Simulation summary

r²SCAN run on Sm3DyN4 (Pm-3m, cubic) finished: V/N = 15.8 A^3/atom
r²SCAN run on NaBaFeH6 (F-43m, cubic) finished: V/N = 12.4 A^3/atom
r2SCAN+rVV10 run on Y2PdTe3 (Pnma) finished: V/N = 26.5 A^3/atom
r²SCAN run on Ba2Ag4Zn3Sn (P-4m2, tetragonal) finished: V/N = 24.1 A^3/atom
r²SCAN run on Pd3Au13 (Amm2, orthorhombic) finished: V/N = 17.0 A^3/atom
r²SCAN run on Sr2PdCuGa4 (Amm2, orthorhombic) finished: V/N = 21.3 A^3/atom
r²SCAN run on alpha-zirconium(IV) fluoride finished: V/N = 12.1 A^3/atom; vs measured: volume = 12.04 Å³/atom (293 K, diffraction)
r²SCAN run on Y3Ga7Al2 (Cmmm, orthorhombic) finished: V/N = 19.6 A^3/atom
r²SCAN run on Cr2Mn21C6 (P1) finished: V/N = 10.6 A^3/atom
r²SCAN run on ZrTiZn4 (Pmmm, orthorhombic) finished: V/N = 16.0 A^3/atom
r2SCAN+rVV10 run on KCe2AgSe4 (Cmcm) finished: V/N = 28.8 A^3/atom
r2SCAN+rVV10 run on C14H8AuFeN7 (C2/m, monoclinic) finished: V/N = 11.2 A^3/atom